[isotropic Eliashberg theory in PBEsol] SrPtP (strontium platinum phosphide) in P6_3/mmc, No. 194: superconducting transition temperature from isotropic Eliashberg theory = 2.8 K
[r2SCAN meta-GGA] NaBO2 in R-3c (remark: without LO-TO splitting): top zone-centre optical mode = 1565 cm⁻¹
[r2SCAN+rVV10] SrAl2P2 (strontium aluminum phosphide) in P6_3/mmc, No. 194: ρ_calc = 2.99 g/cm^3, decomposition energy (negative if stable) = 52 meV per atom, crystal binding energy relative to isolated atoms = 4.17 eV per atom
[r2SCAN+rVV10] ordered Hg0.5Cd0.5S in C2/c, No. 15: atomic volume = 23.2 Å³/atom
[r2SCAN+rVV10] PdPtAuH in I4mm: atomic volume = 12.5 Å³/atom
[HSE06+D3] ZrSe2 in R-3m: calculated smallest direct gap = 1.75 eV, ρ_calc = 5.61 g/cm^3, decomposition energy (negative if stable) = 19 meV per atom [expt.: ZrSe2 (P-3m1): smallest direct gap 1.61 eV, density 5.47 g/cm³]
[r2SCAN meta-GGA] SeI2Br in Imm2, No. 44: E_f = 0.01 eV per atom
[r2SCAN meta-GGA] Li3VO4 in P-43m: highest piezoelectric coupling k² for thickness-longitudinal vibration = 2.0 %, largest d33 over all crystal orientations = 3.9 pC/N, e33,max = 0.40 C/m2, maximum effective transverse piezoelectric coefficient e31,f = 0.35 C/m2, piezoelectric voltage coefficient g33 along the direction of its maximum = 65.6 mV m/N, largest ratio of the squared effective piezoelectric coefficient e31,f to the absolute permittivity = 2.1 GPa
[r2SCAN+rVV10] LaI5 (lanthanum iodide) in P2_1/m, No. 11: ρ_calc = 5.28 g/cm^3, crystal binding energy relative to isolated atoms = 3.09 eV per atom
[r2SCAN+rVV10] Rh-Pt-Cu compound Rh3Pt4Cu2 in C2/m, No. 12: atomic volume = 13.9 Å³/atom
[r2SCAN meta-GGA] AlB2-type calcium disilicide: atomic volume = 20.4 Å³/atom [expt.: CaSi2 (P-3m1): volume 22.25 Å³/atom (diffraction)]
[r2SCAN+rVV10] TaOBr2 in C2/m: ρ_calc = 6.56 g/cm^3, decomposition energy (negative if stable) = -16 meV per atom, crystal binding energy relative to isolated atoms = 5.34 eV per atom
[r2SCAN meta-GGA] CsLiZrTe3 in Cmcm: ρ_calc = 5.01 g/cm^3, decomposition energy (negative if stable) = 8 meV per atom, crystal binding energy relative to isolated atoms = 3.67 eV per atom
[r2SCAN meta-GGA] cubic YOF in F-43m: net magnetic moment μ = 0.00 μ_B/atom
[r2SCAN+rVV10] Na2LiGa3I12 (sodium lithium gallium iodide) in P2_12_12_1, No. 19: ρ_calc = 4.29 g/cm^3, decomposition energy (negative if stable) = 18 meV per atom, crystal binding energy relative to isolated atoms = 2.54 eV per atom
[r2SCAN meta-GGA] CsY3Zn4Te2 (cesium yttrium zinc telluride) in P6_3/mmc, No. 194: ρ_calc = 5.50 g/cm^3, decomposition energy (negative if stable) = 31 meV per atom, crystal binding energy relative to isolated atoms = 3.25 eV per atom, DOS at EF = 0.32 per eV per atom